Simulation summary

Within DFT-HSE06, T-yttrium orthotantalate is found to have a computed minimum direct band gap of 6.36 eV. In the lab, YTaO4 (C2/c) shows an optical gap of 5.0 eV (single crystal, absorption edge from Tauc plots of polarized transmittance). rhombohedral CaSnSe2 in R-3m was studied in DFT-HSE06, where its computed minimum direct band gap equals 1.44 eV. Ba2SmSbO6 in Fm-3m was studied in DFT-HSE06 (remark: 4f levels left out), where its computed minimum direct band gap equals 5.93 eV. Within DFT-r2SCAN, CsAg3S2 in C2/m is found to have a computed minimum direct band gap of 0.77 eV.